DFT results

At the DFT-LDA level, SnTe [#194] shows a volume per atom of 30 A^3/atom. Experiment gives SnTe (Fm-3m) a volume of 31.55 Å³/atom (diffraction).

According to r2SCAN meta-GGA, BaCa2Al [Cmcm] has a volume per atom of 40 A^3/atom.

According to DFT (PBEsol), PtFeCo6 [Cmmm] has a volume per atom of 11 A^3/atom.

At the r2SCAN meta-GGA level, A15 Nb$_{3}$Ge shows a volume per atom of 17 A^3/atom. In the lab, Nb3Ge (Pm-3n) shows a volume of 17.25 Å³/atom (diffraction).

According to DFT (PBEsol), Y4CuSeS2 [P2/m] has a volume per atom of 21 A^3/atom.

According to MACE-MPA-0 (machine-learned potential), V2WSi6 [C222] (+1% uniaxial strain along [001]) has a volume per atom of 13 A^3/atom.

According to PET-MAD-S 1.6 (machine-learned potential), CsCuGeF6 [P312] has a volume per atom of 18 A^3/atom.

According to HSE06 hybrid DFT, NbCo6Ni5 [Cmmm] (remark: doubtful) has a volume per atom of 12 A^3/atom.

At the PET-OMAD-S+D3(BJ) (machine-learned potential) level, CTe$_{2}$ [#72] (remark: doubtful: it relaxed to a cell whose proportions differ from the given one's by over 8%) shows a volume per atom of 26 A^3/atom.

At the GFN1-xTB (tight binding) level, NbSi$_{6}$C$_{3}$Ge$_{4}$ [#160] shows a volume per atom of 17 A^3/atom.

At the DFT (PBEsol) level, Ti$_{6}$CoPt [#139] shows a volume per atom of 15 A^3/atom.

According to sX-LDA, LiLaS$_{2}$ [#166] has a volume per atom of 22 A^3/atom.